DFT results

With DFT-PBE, we obtain for SnSiO4 (space group C2/c, No. 15) (remark: doubtful: it includes the strain energy of another functional's geometry) a ΔHf of -1.93 eV atom⁻¹.
Calculations on TaSbS5 (space group I4mm, No. 107) with DFT-PBE yield a V/N of 34.9 Å³ per atom.
With DFT-PBE, we obtain for a freestanding sheet of ScBiSb2Se2Te4 (ε = +3% along the shortest lattice translation, zero transverse strain) (remark: doubtful) a CBM depth below vacuum of 4.76 eV.
With HSE06@PBE, we obtain for SnS2 (space group Fd-3m, No. 227) (+1% isotropic strain within the (001) plane) a computed bandgap of 1.97 eV. Experimentally, SnS2 (P-3m1) has a band gap of 2.1 eV (n-type).
Calculations on InGaSe2 (space group I222, No. 23) (-1% strain applied along the [010] axis) with MACE-MPA-0 (machine-learned potential) yield a V/N of 26.6 Å³ per atom.
Calculations on Ca3CTe (space group Pm-3m, No. 221) with PBEsol+D3(BJ) yield a V/N of 23.2 Å³ per atom.
With RPBE, we obtain for Ba2LaNbO6 (space group C2/m, No. 12) (+2% biaxial strain in (001), no Poisson relaxation) a direction-averaged hole mass mh (harmonic mean) of 2.250 mₑ.
Calculations on a freestanding sheet of WMoS4 (cell parameters taken from WMoSe4) with DFT (r2SCAN) yield an E_vac − E_VBM of 5.74 eV.
With DFT-PBEsol, we obtain for In4N3Sb (space group P3m1, No. 156) a density of states N(E) averaged over approximately EF ± 0.2 eV of 0.207 states/eV per atom.
Calculations on Zn2SeTe (space group P3m1, No. 156) with PET-MAD-S 1.6 (machine-learned potential) yield a V/N of 25.6 Å³ per atom.
Calculations on Mn2BiVO6 (space group Cmcm, No. 63) with PBE+U yield a V/N of 15.0 Å³ per atom.
With PET-OMAD-S (machine-learned potential), we obtain for Ti4NbN5 (space group C2/m, No. 12) a V/N of 9.5 Å³ per atom.
Calculations on TaNbSe5 (space group Cmcm, No. 63) (at a pressure of 3 GPa) with DFT (r2SCAN) yield a V/N of 36.8 Å³ per atom.
Calculations on β-quartz SiO2 (-1.5% strain applied along the [0001] axis) with DFT (r2SCAN) yield a computed Eg (direct) of 6.338 eV. In the lab, unstrained SiO2 (P42/mnm) shows an optical gap of 8.75 eV (single crystal, 290 K, optical absorption threshold).
With PBEsol+D3(BJ), we obtain for SiS2-type BeBr2 a computed bandgap of 5.23 eV.
With PBE+D3(BJ), we obtain for Sb2S2Te (space group I4/mmm) (at 6 GPa) (remark: doubtful) a density of states N(E) averaged over approximately EF ± 0.2 eV of 0.104 states/eV per atom.